## B2 NiMn (Pm-3m)
DFT-PBEsol results
cell volume per atom: 11.8 Å³/atom
experiment: volume = 13.23 Å³/atom (diffraction)